First-principles data

Bi4GeTe7 in No. 156
functional: HSE06
calculated band-gap energy: 0.32 eV
measured: Bi4GeTe7 (P-3m1): band gap = 0.21 eV (powder, temperature dependence of resistivity in the intrinsic region)

TaKTe2 in No. 166
functional: HSE06
calculated band-gap energy: 0.00 eV

CuK5Sb2 in No. 166
functional: HSE06
calculated band-gap energy: 1.41 eV

ferroelectric CsH2AsO4
functional: r2SCAN+rVV10
calculated band-gap energy: 4.86 eV

CaSnB2O6 in No. 163
functional: DD-r2SCANH with spin-orbit coupling
calculated band-gap energy: 7.45 eV

EuOF in No. 129
functional: HSE06
calculated band-gap energy: 3.04 eV

TaAgTl2S4 in No. 70
functional: r2SCAN+rVV10
calculated band-gap energy: 2.21 eV

HgLu2Te4 in No. 164
functional: HSE06
calculated band-gap energy: 0.59 eV

CdHg3La2 in No. 191
functional: r²SCAN
calculated band-gap energy: 0.00 eV

Ca5SiAs2 in No. 40
functional: HSE06
calculated band-gap energy: 0.00 eV

Li8NaNSe3 in No. 221
functional: HSE06
calculated band-gap energy: 3.18 eV

phase III KNO3
functional: r²SCAN
calculated band-gap energy: 3.63 eV

NaYO2 in I41/amd
functional: r²SCAN
calculated band-gap energy: 4.98 eV

Ni11Mg in No. 65
functional: r²SCAN
calculated band-gap energy: 0.00 eV

MgKAs in No. 129
functional: HSE06
calculated band-gap energy: 1.93 eV

LaZnPb in P63/mmc
functional: r²SCAN
calculated band-gap energy: 0.00 eV

TlRbCl4 in No. 88
functional: r²SCAN
calculated band-gap energy: 2.89 eV

Lu2LaNaO5 in No. 8
functional: HSE06
calculated band-gap energy: 5.45 eV

Fe6Pd6Pt in R-3
functional: PBE
calculated band-gap energy: 0.00 eV

YbOCl in No. 129
functional: r2SCAN+rVV10
calculated band-gap energy: 0.62 eV

α-LiGaO2 in R-3m
functional: PBE0
calculated band-gap energy: 6.68 eV
measured: LiGaO2 (Pna21): band gap = 5.2 eV

PbTiGeO5 in Fmmm
functional: r²SCAN
calculated band-gap energy: 3.21 eV

Ca2LiSiN3 in No. 12
functional: HSE06
calculated band-gap energy: 3.71 eV

InRbSe2 in No. 119
functional: HSE06
calculated band-gap energy: 1.91 eV

Sc2ICl2 in No. 12
functional: HSE06
calculated band-gap energy: 0.87 eV

La2MgTiO6 in P21/c
functional: DD-r2SCANH with spin-orbit coupling
calculated band-gap energy: 5.60 eV

SbI3Cl6 in No. 12
functional: HSEsol
calculated band-gap energy: 2.34 eV

MnNaRb2F6 in No. 139
functional: HSE06
calculated band-gap energy: 3.56 eV

NaMgBi in F-43m
functional: HSE06
calculated band-gap energy: 0.55 eV

BeLi2SiO4 in No. 31
functional: HSE06
calculated band-gap energy: 7.59 eV

AlGaFe in No. 43
functional: r²SCAN
calculated band-gap energy: 0.24 eV

HgHI in No. 129
functional: HSE06
calculated band-gap energy: 3.43 eV